Mg₇Be₁₆N₁₅ [#162] by r²SCAN -> bulk modulus 190 GPa
Zr₅N₇ [#12] by r²SCAN -> bulk modulus 229 GPa
Y₇Zr₈N₁₆ [#166] by GGA-PBEsol -> bulk modulus 205 GPa
Ga₂MoO₆ [#136] by r²SCAN+rVV10 -> bulk modulus 226 GPa
K₃Sc₄Te₈ [#194] by r²SCAN+rVV10 -> bulk modulus 30 GPa
Ti₃C₂O₂ [#166] by r²SCAN+rVV10 -> bulk modulus 113 GPa
TaWCoNiB2 [Pmn21] by r²SCAN -> bulk modulus 322 GPa
HfNi₃ [#194] by r²SCAN -> bulk modulus 200 GPa
Cd₂ZnBeTe₄ [#82] by r²SCAN -> bulk modulus 47 GPa
Ti₂Ir₄CuGa [#123] by r²SCAN -> bulk modulus 256 GPa
tantalum nitride [#38] by r²SCAN -> bulk modulus 337 GPa [lab value: TaN (P-6m2): bulk modulus = 351 GPa (powder, in situ high-pressure X-ray diffraction)]
Zr₄Os₇Ge₆ [#229] by r²SCAN -> bulk modulus 228 GPa
TaNbRe2 [Fm-3m] by r²SCAN -> bulk modulus 289 GPa
Zr₃C₂Po [#194] by r²SCAN -> bulk modulus 152 GPa
AuReN₂ [#187] by r²SCAN -> bulk modulus 274 GPa
Y₂AlSi [#11] by GGA-PBEsol -> bulk modulus 80 GPa
Co₃Ni [#129] by r²SCAN -> bulk modulus 215 GPa
ZnScInSnO₆ [#146] by r²SCAN -> bulk modulus 186 GPa
TlZr₄Te₅ [#156] by r²SCAN+rVV10 -> bulk modulus 68 GPa
Cu₃Sc₂AlO₆ [#167] by r²SCAN -> bulk modulus 159 GPa
double perovskite strontium yttrium tantalate by r²SCAN -> bulk modulus 150 GPa
Ga₂TeSe [#187] by r²SCAN+rVV10 -> bulk modulus 29 GPa
Nb₂AuC [#164] by r²SCAN -> bulk modulus 198 GPa
TlCuZrS3 [Cmcm] by r²SCAN -> bulk modulus 47 GPa
FeVO4 [P-1] by r²SCAN+U -> bulk modulus 20 GPa [lab value: FeVO4 (P2/c): bulk modulus = 174 GPa (high-pressure powder XRD)]
Pd2Bi3 [P63/mmc] by r²SCAN -> bulk modulus 88 GPa
Mg5Rh2Pd [Immm] by LDA -> bulk modulus 94 GPa
Ni3Al2Si [P4/mmm] by r²SCAN -> bulk modulus 188 GPa
TaWB [#156] by r²SCAN -> bulk modulus 264 GPa
MnCoC [#14] by r²SCAN -> bulk modulus 189 GPa
Pb3BiIr4O14 [C2/m] by r²SCAN -> bulk modulus 166 GPa
SiAs₂Te₄ [#166] by r²SCAN+D4 -> bulk modulus 37 GPa